First-principles data

PBEsol run on Zn5HgS6 (P3m1, #156) finished: density = 4.947 g/cm³, mean distance to the nearest neighbour = 2.334 Å, lattice constant a = 3.829 Å, lattice constant c = 19.03 Å, mean distance from the Zn site to its 4 nearest neighbours = 2.332 Å
PBEsol run on ScNbO4 (P-4m2, #115) finished: formation energy = -3.1 eV/atom
MACE-MPA-0 (machine-learned potential) run on CdMnO2 (R-3m, #166), ε_biax = +0.75% in the (0001) plane (remark: not the ground state) finished: volume = 13 Å³/atom
GW (G0W0 from PBEsol) run on Sc3AlO6 (R3) finished: calculated band gap = 6.7 eV
r2SCAN run on TaWMoC3 (R3) (remark: doubtful: it includes the strain energy of another functional's geometry) finished: formation energy = -0.2 eV/atom
PBE0@PBE run on InAl3As4 (Amm2, #38), ε_biax = -1.5% in the (010) plane finished: calculated smallest direct gap = 2.436 eV
PBE run on PbHfO3 (P4mm, #99) finished: calculated smallest direct gap = 2.642 eV [measured: PbHfO3 (perovskite, Pbam): band gap = 3.4 eV (optical measurement)]
LDA+U run on AgSbTi2O6 (R3) (remark: doubtful: it relaxed to a cell whose proportions differ from the given one's by over 8%) finished: volume = 12 Å³/atom
PBE run on GeTiO3, two-dimensional (2D) nanosheet finished: ionization potential = 5.7 eV
EAM (force field) run on W2NiPt (Pmm2, #25) finished: lowest optical phonon at the zone centre (negative if imaginary) = 27.24 cm⁻¹
SevenNet-l3i5 (machine-learned potential) run on BiRuFe2O6 (R3, #146) finished: bulk modulus = 137 GPa
revPBE run on SnPtSe4, two-dimensional (2D) nanosheet, isotropic in-plane strain of +1% finished: electron affinity = 4.5 eV
GFN1-xTB (tight binding) run on PbBi6Te10 (R-3m, #166), ε_biax = -2.25% in the (0001) plane finished: energy relative to the unstrained cell = 4.304 meV/atom, mean in-plane stress, positive in tension = -1.013 GPa
PET-OMAD-S (machine-learned potential) run on AlB5N3As3 (Cm, #8) finished: lowest optical phonon at the zone centre (negative if imaginary) = 176.8 cm⁻¹
PBE run on ScYAl2O6 (Imm2, #44) finished: hole mass (harmonic mean over directions) = 1.165 m_e
PBEsol run on Ti2MoN3 (P-3m1, #164), under 20 GPa finished: density of states within about 0.2 eV of the Fermi level = 0.464 states/eV per atom
PBE run on B2 HfOs finished: Poisson's ratio (Hill average) = 0.277, longitudinal speed of sound in a polycrystal = 4.688 km/s, transverse speed of sound in a polycrystal = 2.604 km/s, elastic Debye temperature = 333.4 K
PBE+D3(BJ) run on Bi-2212 (Bi2Sr2CaCu2O8) (I4/mmm, #139) finished: volume = 14 Å³/atom
PBEsol run on YScAlN3 (I4mm) finished: formation energy = -1.6 eV/atom
MACE-MPA-0 (machine-learned potential) run on Ba10InAl10Sn (Pmm2, #25) (remark: without LO-TO splitting) finished: highest zone-center phonon = 267 cm-1
PBEsol run on pyrochlore Gd2Mo2O7, ε = +1% along [001], all other strain components zero finished: calculated band gap = 0.0 eV
PBE run on HfNbSe4, sheet (remark: doubtful) finished: density of states within about 0.2 eV of the Fermi level = 0.427 states/eV per atom
PBEsol run on BaSrIrO4 (I4mm, #107), ε_biax = +1.2% in the (001) plane finished: density of states within about 0.2 eV of the Fermi level = 0.546 states/eV per atom, energy relative to the unstrained cell = 4.017 meV/atom, mean in-plane stress, positive in tension = 3.730 GPa
PET-OMat-S (machine-learned potential) run on Ti2NbAl5 (Pmm2, #25), ε_biax = -3% in the (100) plane finished: volume = 16 Å³/atom
HSE06 run on HfZrO4 (Pc, #7) finished: calculated band gap = 5.7 eV
PBEsol run on Sc3AlN4 (P-43m, #215), uniaxial [110] strain of -0.75% finished: hole mass (harmonic mean over directions) = 1.922 m_e, energy relative to the unstrained cell = 0.345 meV/atom, uniaxial stress, positive in tension = -1.082 GPa
PBEsol run on K2TaNbO6 (R3m, #160), under 6 GPa finished: density = 6.043 g/cm³, mean distance to the nearest neighbour = 2.130 Å, mean distance from the K site to its 6 nearest neighbours = 2.788 Å
PBE run on Pb2HfZrO6 (P4/mmm) (remark: without LO-TO splitting) finished: highest zone-center phonon = 726 cm-1
PBE run on half-Heusler LiInSn (F-43m) finished: formation energy = -0.2 eV/atom
vdW-DF-C09 run on Pd8In3Bi (P-6m2, #187) finished: density of states within about 0.4 eV of the Fermi level = 0.432 states/eV per atom
r2SCAN run on Zr3CN2 (C2/m, #12), C2/m atomic arrangement with 44% mixed pairs finished: lattice constant a = 17.00 Å, lattice constant b = 3.275 Å, lattice constant c = 5.678 Å, density = 6.991 g/cm³, mean distance to the nearest neighbour = 2.299 Å, β of the conventional cell = 109.5 °
PBE run on Ga5AlAs6 (Cm, #8), ε_biax = -1.5% in the (001) plane finished: volume = 23 Å³/atom